We ran PBE on γ′-Fe4N (space group #221) (spins alternating (111) planes) and found that its calculated band gap Eg is 0.0 eV.
We ran PBE on TiVO4 (space group #65) and found that its electronic density of states near the Fermi level (within about 0.2 eV) is 0.463 states/eV per atom, its spin polarisation near the Fermi level is 99.87 % and its largest local magnetic moment (spin contribution) is 1.087 μ_B.
We ran PBE on chalcopyrite CuInSe2 (space group I-42d) (-2% uniaxial strain along [001]) and found that its a-axis length is 5.915 Å, its lattice constant c is 11.57 Å, its crystallographic density Dx is 5.516 g/cm³, its average nearest-neighbor distance is 2.494 Å, its shortest Se nearest-neighbour distance is 2.440 Å and its maximum first-shell Se–neighbour separation r_max is 2.654 Å. In the lab, unstrained CuInSe2 (chalcopyrite, I-42d) shows a = 5.785, c = 11.56 Å (298 K) and a density of 5.77 g/cm³.
We ran PBEsol on Sn2GeSiO8 (space group #5) (+1.5% biaxial strain in the (100) plane) and found that its total energy per atom referenced to zero strain is 0.289 meV atom⁻¹ and its average in-plane stress (σxx + σyy)/2 (tensile > 0) is 0.454 GPa.
When CuGaS2 (space group P3m1) is calculated with optB86b-vdW (remark: doubtful: the average over energy may be far from the value at the Fermi level itself, and can even change the other way), the electronic density of states near the Fermi level (within about 0.2 eV) is 0.132 states/eV per atom.
When cubic SrSnO3 (space group #221) is calculated with PBEsol, the minimum optical phonon frequency ω_min at the Γ point (imaginary modes negative) is 55.48 cm⁻¹.
When Ga5AlP6 (space group #8) (-2% uniaxial strain along [010]) is calculated with PBE+D3, the harmonic mean of the directional hole effective masses is 0.231 m_0.
We ran PBEsol on CrNiAs (space group #189) (-2.4% biaxial strain in the (0001) plane) and found that its electronic density of states near the Fermi level (within about 0.2 eV) is 0.635 states/eV per atom, its spin polarisation near the Fermi level is 38.07 %, its largest local magnetic moment (spin contribution) is 2.613 μ_B, its total energy per atom referenced to zero strain is 10.91 meV atom⁻¹ and its average in-plane stress (σxx + σyy)/2 (tensile > 0) is -5.976 GPa. Experiment gives unstrained CrNiAs (P-62m) an ordered moment of 1.25 μB (powder, for Cr, neutron diffraction).